formula & symmetry & system & functional & remark & result & observed \\
\hline
Ge$_{3}$Si$_{5}$ & R3m, no. 160 & on the lattice of Sn3Si5 & HSE & - & calculated smallest valence-to-conduction band gap at the same k-point 0.809 eV & - \\
Ag$_{2}$CdGeS$_{4}$ & I$\bar{4}$, no. 82 & - & HSEsol & - & calculated smallest valence-to-conduction band gap at the same k-point 1.831 eV & Ag2CdGeS4 (orthorhombic, Pna2_1, Pna21): band gap 2.32 eV \\
WSTe & P$\bar{6}$m2, no. 187 & - & r2SCAN+D3(BJ) & doubtful: the gap is so narrow that the bands may be crossed or inverted & calculated smallest valence-to-conduction band gap at the same k-point 0.097 eV & - \\
Li2SiS3 & Cmc21 & at 2 GPa & GW (G₀W₀@HSE06) & - & calculated smallest valence-to-conduction band gap at the same k-point 5.393 eV & - \\
Ag$_{2}$ScF$_{5}$ & Immm, no. 71 & - & HSE & - & calculated smallest valence-to-conduction band gap at the same k-point 3.580 eV & - \\
In$_{5}$Al$_{3}$As$_{8}$ & Cm, no. 8 & - & BEEF-vdW & doubtful: the gap is so narrow that the bands may be crossed or inverted & calculated smallest valence-to-conduction band gap at the same k-point 0.104 eV & - \\
Pb$_{2}$ZrTiO$_{6}$ & Cm, no. 8 & -1.5% biaxial strain in the (010) plane & HISS & - & calculated smallest valence-to-conduction band gap at the same k-point 4.203 eV; strain energy 4.978 meV atom⁻¹; direction-averaged in-plane stress σ$_{ip}$ (positive for tension) -4.016 GPa & - \\
1T-HfS2 & P-3m1 & +2% uniaxial strain along [1-100] & r2SCAN+rVV10 & - & calculated smallest valence-to-conduction band gap at the same k-point 2.109 eV & - \\
Sc$_{2}$InGaN$_{4}$ & P2/m, no. 10 & +1.6% biaxial strain in the (001) plane & HSE & - & calculated smallest valence-to-conduction band gap at the same k-point 3.064 eV & - \\
PdZnF$_{6}$ & R$\bar{3}$, no. 148 & - & HSE & - & calculated smallest valence-to-conduction band gap at the same k-point 3.732 eV & - \\
Ba$_{2}$ZrTiO$_{6}$ & Fm$\bar{3}$m, no. 225 & - & HSE & - & calculated smallest valence-to-conduction band gap at the same k-point 3.825 eV & - \\
BiSbSe$_{2}$Te & P2$_{1}$/m, no. 11 & at 2 GPa & HSE06+D3(BJ) & - & calculated smallest valence-to-conduction band gap at the same k-point 0.635 eV & BiSbSe2Te (alloy, R-3m) at ambient pressure: band gap 0.16 eV (300 K, onset of infrared transmittance) \\
ZnGa$_{2}$GeN$_{4}$ & Pmm2, no. 25 & - & PBE0 & - & calculated smallest valence-to-conduction band gap at the same k-point 2.523 eV & ZnGa2GeN4 (alloy, P63mc): band gap 3.02 eV \\
LiYSe$_{2}$ & I4$_{1}$/amd, no. 141 & - & HSEsol+SOC & - & calculated smallest valence-to-conduction band gap at the same k-point 2.100 eV & - \\
Mg4N2Se & Cmcm & - & HSE & - & calculated smallest valence-to-conduction band gap at the same k-point 2.038 eV & - \\
Ba$_{3}$In$_{2}$O$_{6}$ & I4/mmm, no. 139 & +4.5% shear strain between [110] and [001] & HSE12 & - & calculated smallest valence-to-conduction band gap at the same k-point 3.335 eV; strain energy 4.673 meV atom⁻¹; τ 1.938 GPa & - \\
CsPbO$_{6}$I & P312, no. 149 & at 5 GPa & revPBE0 & - & calculated smallest valence-to-conduction band gap at the same k-point 4.168 eV & - \\
Sc$_{2}$Se$_{3}$ & R$\bar{3}$c, no. 167 & - & r²SCAN & - & calculated smallest valence-to-conduction band gap at the same k-point 1.560 eV & Sc2Se3 (Fddd): band gap 2.13 eV \\
AgPS & Pnma, no. 62 & - & HSE & - & calculated smallest valence-to-conduction band gap at the same k-point 0.982 eV & - \\
Ge4SSeTe2 & #160 & -0.5% (0001) biaxial strain & rev-vdW-DF2 & - & calculated smallest valence-to-conduction band gap at the same k-point 0.703 eV & - \\
Mg$_{2}$ZnAs$_{2}$ & P3m1, no. 156 & -2.25% biaxial strain in the (0001) plane, other dimensions held & HSE12s & - & calculated smallest valence-to-conduction band gap at the same k-point 1.889 eV & - \\
CdZn4S3Te2 & R3m & at 1 GPa & HSE12s & - & calculated smallest valence-to-conduction band gap at the same k-point 1.355 eV & - \\
ScAlN$_{2}$ & Pmc2$_{1}$, no. 26 & - & HSE & - & calculated smallest valence-to-conduction band gap at the same k-point 3.305 eV & - \\
Y$_{2}$InSbO$_{7}$ & Ama2, no. 40 & - & HSE & - & calculated smallest valence-to-conduction band gap at the same k-point 4.489 eV & Y2InSbO7 (pyrochlore, Fd-3m): optical gap 2.62 eV \\